LiH (space group P6<sub>3</sub>/mmc, hexagonal) was studied in hybrid DFT (HSE06), where its calculated smallest valence-to-conduction band separation at the same k-point equals 5.99 eV.
NaNbSeS (space group P3m1) was studied in hybrid DFT (HSE06), where its calculated smallest valence-to-conduction band separation at the same k-point equals 1.63 eV.
Within hybrid DFT (HSE06), Zn<sub>2</sub>SbBF<sub>4</sub> (space group Pna2<sub>1</sub>, orthorhombic) is found to have a calculated smallest valence-to-conduction band separation at the same k-point of 3.45 eV.
CaSiH<sub>6</sub> (space group R-3m, rhombohedral) was studied in hybrid DFT (HSE06), where its calculated smallest valence-to-conduction band separation at the same k-point equals 3.85 eV.
SrTiGeO<sub>5</sub> (space group P2<sub>1</sub>/c, monoclinic) was studied in hybrid DFT (HSE06), where its calculated smallest valence-to-conduction band separation at the same k-point equals 4.72 eV.
Ba<sub>2</sub>PtH<sub>4</sub> (space group P-6m2, hexagonal) was studied in hybrid DFT (HSE06), where its calculated smallest valence-to-conduction band separation at the same k-point equals 0.96 eV.
Within hybrid DFT (HSE06), KLa<sub>2</sub>CuSeS<sub>3</sub> (space group Cmcm, orthorhombic) is found to have a calculated smallest valence-to-conduction band separation at the same k-point of 2.22 eV.
Within HSE06+D3, Cd<sub>2</sub>P<sub>2</sub>Se<sub>6</sub> (space group R-3, rhombohedral) is found to have a calculated smallest valence-to-conduction band separation at the same k-point of 2.54 eV, a volumetric mass density of 5.39 g/cc and an energy relative to competing phases of -93 meV atom⁻¹. Experiment gives Cd2P2Se6 (R-3) a density of 5.2 g/cm³ (rhombohedral, calculated from X-ray cell).
Within hybrid DFT (HSE06), IrI3 (space group C2/m) is found to have a calculated smallest valence-to-conduction band separation at the same k-point of 2.25 eV.
CaSmAlO<sub>4</sub> (space group I4mm, tetragonal) was studied in hybrid DFT (HSE06) (remark: 4f levels left out), where its calculated smallest valence-to-conduction band separation at the same k-point equals 5.39 eV.
KNaAl2Te4 (space group I422) was studied in hybrid DFT (HSE06), where its calculated smallest valence-to-conduction band separation at the same k-point equals 2.29 eV.
rhombohedral YOF (space group R-3m) was studied in hybrid DFT (HSE06), where its calculated smallest valence-to-conduction band separation at the same k-point equals 6.64 eV. When YOF (R-3m) is measured, the band gap is 7.2 eV (powder).
Within hybrid DFT (HSE06), ScOCl (space group Cmcm, orthorhombic) is found to have a calculated smallest valence-to-conduction band separation at the same k-point of 6.05 eV.
Mg3ScO3N (space group P4/nmm) was studied in hybrid DFT (HSE06), where its calculated smallest valence-to-conduction band separation at the same k-point equals 1.49 eV, its volumetric mass density equals 3.76 g/cc and its energy relative to competing phases equals 36 meV atom⁻¹.
KBr<sub>3</sub> (space group Pnnm, orthorhombic) was studied in r2SCAN+rVV10, where its calculated smallest valence-to-conduction band separation at the same k-point equals 2.51 eV.
Ba<sub>2</sub>LaAg<sub>5</sub>S<sub>6</sub> (space group C2/m, monoclinic) was studied in hybrid DFT (HSE06), where its calculated smallest valence-to-conduction band separation at the same k-point equals 2.43 eV.